Calculated properties

According to r²SCANh, BaGaN [Cmcm] has a net magnetic moment μ of 0.00 μB/atom.

At the r2SCAN level, the (011) face of Ca2Rh3Al5 [Ibam, orthorhombic] shows an electron work function of 3.83 eV.

At the the RPA on the rivals' mixture (on r²SCAN's orbitals) level, ZrMoN [P4/nmm, tetragonal] shows an E_RPA(compound) − E_RPA(competing phases) of 42 meV atom⁻¹.

At the the study of adsorption in BEEF-vdW (on RPBE's structures) level, the (11-20) face of V6MnGa [R-3m, rhombohedral] (slab: large) shows a Bayesian error estimate for the CO adsorption energy (BEEF-vdW) of 0.20 eV.

At the rev-vdW-DF2 level, TaNbSe [P4/nmm, tetragonal] shows a theoretical density of 10.41 g/cc, a formation energy with respect to competing phases of -6 meV atom⁻¹ and a DOS(EF) of 0.57 per eV per atom.

According to r2SCAN, SrMg16Al12 [I-43m, cubic] has a net magnetic moment μ of 0.00 μB/atom.

According to r2SCAN, Ge3As2P [C2/m, monoclinic] has a theoretical density of 4.53 g/cc, a formation energy with respect to competing phases of 2 meV atom⁻¹ and a cohesive energy Ec of 3.51 eV per atom.

According to r2SCAN, TiIrSn [F-43m, cubic] has a ΔHf of -0.68 eV per atom.

According to r2SCAN, InGeSe [R-3m, rhombohedral] has a G of 16 GPa and a modulus of elasticity of 39 GPa.

According to r2SCAN, the (221) face of Mn5Fe3 [Cmmm, orthorhombic] has a surface energy γ of 2.01 J/m^2.

At the RPBE level, the (111) face of L12 LaPd3 shows a hydrogen adsorption energy calculated with the RPBE functional of -0.548 eV, a DFT-RPBE CO adsorption energy of -1.26 eV and a RPBE adsorption energy difference ΔE_H − ΔE_CO of 0.71 eV.

According to r2SCAN, MnRhGe [Ima2, orthorhombic] has a bulk elastic modulus of 155 GPa.

According to r2SCAN, the (100) face of huttonite (ThSiO4) has a surface energy γ of 0.90 J/m^2.

According to r²SCAN+rVV10, ZnCN2 [I-4m2] has a volume per atom of 12.8 Å³ per atom. When ZnCN2 (I-42d) is measured, the volume is 13.16 Å³/atom (293 K, diffraction).

At the the study of adsorption in HSE06 (starting from r²SCAN+rVV10's structures) level, the (001) surface of AgIn2AsS2 [I-4m2] shows a CO adsorption energy (HSE06) of -0.08 eV.

At the r2SCAN level, Ca3IrZn2 [Pnma, orthorhombic] shows a theoretical density of 4.82 g/cc, a formation energy with respect to competing phases of -8 meV atom⁻¹, a cohesive energy Ec of 3.10 eV per atom and a DOS(EF) of 0.56 per eV per atom.

At the r²SCAN+rVV10 level, the (001) face of NdBiOS2 [P4/nmm, tetragonal] shows a surface energy γ of 0.29 J/m^2.

According to r2SCAN, BaP3 [C2/m, monoclinic] has a theoretical density of 3.79 g/cc and a formation energy with respect to competing phases of -35 meV atom⁻¹.

At the PBEsol level, LaAg2Si2 [I4/mmm, tetragonal] shows a net magnetic moment μ of 0.00 μB/atom.

According to r²SCAN+U, the (10-10) surface of 2H-AgFeO2 [P63/mmc] has an energy of adsorption of H2O at a metal or metalloid ion site of -0.68 eV, an energy of adsorption of NH3 at a metal or metalloid ion site of -0.81 eV and an E_ads(H2O) − E_ads(NH3) on a metal or metalloid ion of 0.13 eV.

According to r2SCAN, the (11-20) face of LiPbF3 [R3c, rhombohedral] has a surface energy γ of 0.51 J/m^2.

According to r²SCAN+rVV10, Ta2Cr3Si [P63/mmc] has a bulk elastic modulus of 261 GPa.

At the HSE06 level, YCu4Rh3(SO4)8 [C2/m, monoclinic] shows a net magnetic moment μ of 0.00 μB/atom.

According to r2SCAN, Tb5GeTe5 [C2/m, monoclinic] has a ΔHf of -1.61 eV per atom.